Computed values

We ran r2SCAN on FeNiAl2 (P4/mmm, No. 123) and found that its formation enthalpy is -0.43 eV atom⁻¹. Experiment gives AlFe0.5Ni0.5 (alloy, Pm-3m) a formation enthalpy of -89 kJ/mol (high-temperature direct synthesis calorimetry).
We ran r2SCAN on CsCdZn3As3 (Pmm2, No. 25) and found that its formation enthalpy is -0.37 eV atom⁻¹.